First-principles data

DFT-PBE gives GeZnO2 (P3m1) (at 10 GPa) (remark: doubtful) an electronic density of states near the Fermi level (within about 0.4 eV) of 0.180 states/eV per atom.
DFT-PBEsol gives NiCo2Fe3 (P-3m1, No. 164) (+1.5% biaxial strain in the (0001) plane) (remark: doubtful) an E(ε) − E(0) of 6.191 meV/atom.
DFT-r2SCAN gives Cu3AgTa2 (P3m1, No. 156) a formation enthalpy of 0.27 eV atom⁻¹.
HSE06@PBE predicts that Ag3ClBr2 (P-6m2, No. 187) has a calculated bandgap energy of 2.03 eV.
As measured, unstrained MgO (Fm-3m) has a volume of 9.35 Å³/atom (300 K, diffraction). r2SCAN+D3(BJ) predicts that B4 MgO (-2% biaxial strain in the (10-10) plane) has a volume of 11.3 A^3/atom.
SevenNet-l3i5 (machine-learned potential) gives GaCuS2 (R-3m, No. 166) (+3% biaxial strain in the (0001) plane, other dimensions held) an E(ε) − E(0) of 17.38 meV/atom and a mean biaxial stress (tension positive) of 5.455 GPa.
DFT-PBE predicts that AlSc4N5 (R-3m, No. 166) (-1.5% uniaxial strain along [11-20], other dimensions held) has an E(ε) − E(0) of 3.416 meV/atom and a σ (uniaxial, tension positive) of -6.490 GPa.
DFT-PBEsol predicts that Cs2GeI6 (Fm-3m) (remark: doubtful) has a C11 of 6.52 GPa, a C12 of 9.28 GPa and a C44 of 5.03 GPa.
DFT-r2SCAN gives a two-dimensional structure of PtHfS2Te2 (+3% uniaxial strain in its plane, at right angles to a shortest lattice vector, other dimensions held) (remark: doubtful) a CBM depth below vacuum of 4.53 eV.
HSE06@PBE predicts that Ga2InP3 (I-4m2, No. 119) (-2.4% uniaxial strain along [100]) has a calculated bandgap energy of 1.89 eV.
DFT-PBEsol gives Rb2GeS3 (C2/m, No. 12) a calculated bandgap energy of 2.17 eV.
RPBE gives ZnHgO2 (P3m1, No. 156) (remark: without LO-TO splitting) a highest optical phonon frequency at Γ of 508 cm-1.
As measured, unstrained BN (hexagonal, AA' stacking, P63/mmc) has a highest zone-centre phonon of 1366 cm⁻¹ (Raman spectroscopy). r2SCAN+rVV10 predicts that BN (P-6m2, No. 187) (+1% biaxial strain in the (0001) plane) (remark: without LO-TO splitting) has a highest optical phonon frequency at Γ of 1312 cm-1.
In the lab, TaSi2 (P6422) shows a shear modulus of 151 GPa (295 K, resonant ultrasound spectroscopy), a Young's modulus of 359 GPa (295 K, resonant ultrasound spectroscopy), a C11 of 375.3 GPa (resonant ultrasound spectroscopy), a C12 of 78.4 GPa (resonant ultrasound spectroscopy) and a C13 of 90.1 GPa (resonant ultrasound spectroscopy). DFT-PBE gives C40 TaSi2 an electronic density of states near the Fermi level (within about 0.2 eV) of 0.365 states/eV per atom, a GH of 143.4 GPa, an E_Hill of 341.8 GPa, a C11 of 357.1 GPa, a C12 of 76.57 GPa and a C13 of 86.84 GPa.
PET-OMAD-S (machine-learned potential) gives SiGe (P-3m1, No. 164) a bulk modulus B0 of 76 GPa.
SevenNet-l3i5 (machine-learned potential) gives Cu2SnS3 (Cm) (Cm order) a bulk modulus B0 of 65 GPa.
SevenNet-0 (machine-learned potential) predicts that ZrSrS2F2 (P4mm, No. 99) has a formation enthalpy of -2.48 eV atom⁻¹.
DFT-PBE predicts that TiZrCa2O6 (P4/mmm, No. 123) has a calculated bandgap energy of 1.62 eV.
DFT (LDA) gives a two-dimensional structure of HfSSe (+0.75% biaxial strain in its plane) a hole conductivity effective mass (directional harmonic mean) of 0.185 m0, an E(ε) − E(0) of 1.078 meV/atom and an average in-plane stress σ2D (+ tensile, − compressive) of 0.686 N/m.
MACE-MPA-0 (machine-learned potential) gives Cu4BN2Cl (P4/mmm, No. 123) a lowest Γ-point phonon frequency excluding acoustic modes (imaginary reported as negative) of 54.48 cm-1.
As measured, VO2 (monoclinic M1, P21/c) has a bulk modulus of 213 GPa (300 K, high-pressure powder XRD). PET-OMat-S (machine-learned potential) gives VO2 (Fm-3m, No. 225) a bulk modulus B0 of 263 GPa.
DFT-PBE predicts that BiSbTe3 (C2, No. 5) has a calculated bandgap energy of 0.35 eV.
When Ga0.5In0.5Sb (alloy, F-43m) is measured, the band gap is 0.34 eV. r2SCANh gives GaInSb2 (P3m1, No. 156) (remark: doubtful: the step to a band edge, which was taken from another method's bands, may not hold here) a calculated bandgap energy of 0.40 eV.
RPBE predicts that MoWLa2N6 (Pmm2, No. 25) (+2.4% uniaxial strain along [010], other dimensions held) (remark: doubtful) has an electronic density of states near the Fermi level (within about 0.2 eV) of 0.086 states/eV per atom.
GW (G0W0@PBEsol) predicts that GeSnSSe (R3m, No. 160) (remark: doubtful: the gap is so narrow that the bands may be crossed or inverted) has a calculated bandgap energy of 0.11 eV.
DFT (LDA) gives PbSiAs2 (R3m, No. 160) a volume of 27.8 A^3/atom.
DFT-PBEsol predicts that Ni2Co3Si10 (Immm, No. 71) has an electronic density of states near the Fermi level (within about 0.4 eV) of 0.211 states/eV per atom.
DFT-PBE gives hexagonal CdSe (-0.8% biaxial strain in the (11-20) plane) an E(ε) − E(0) of 0.757 meV/atom and a mean biaxial stress (tension positive) of -0.507 GPa.
PBE+D3(BJ) predicts that CdHgSTe (P3m1) (remark: doubtful) has a C44 of 8.68 GPa, a Voigt-Reuss-Hill Poisson ratio ν_VRH of 0.400, a longitudinal wave velocity of the polycrystalline aggregate of 2.980 km/s, a shear sound speed (polycrystalline) of 1.217 km/s and a θD from elastic constants of 131.9 K.
When Lu2O3 (cubic, Ia-3) is measured, the band gap is 5.8 eV. PBE0@PBE predicts that Lu2O3 (P-3m1, No. 164) has a calculated Eg (direct) of 7.060 eV.
r2SCAN0 gives HgCdSe2 (P3m1) a calculated Eg (direct) of 1.381 eV.
DFT-PBEsol gives ZrSr4O6 (R-3c, No. 167) (remark: doubtful) an effective mass of electrons of 1.49 m0.